Computed values

CaZnF4 (space group I41/a, no. 88) was studied in r2SCAN+rVV10, where its V/N equals 12 Å³ per atom. Experimentally, CaZnF4 (I41/a) has a volume of 13.00 Å³/atom (diffraction).
Zr2CuN (space group P63/mmc) was studied in DFT-HSE06, where its computed band gap equals 0.0 eV.
Within r2SCAN+rVV10, Pd4InAl (space group Pmc21, no. 26) is found to have a modulus of rigidity of 49 GPa and a Young's modulus E of 135 GPa.
Na6Ba3Zr26N39 (space group P3, no. 143) was studied in DFT-r2SCAN, where its calculated density equals 5.36 g/cm³, its formation energy with respect to competing phases equals 39 meV/atom, its crystal binding energy relative to isolated atoms equals 6.31 eV/atom and its DOS at the Fermi level equals 0.22 per eV per atom.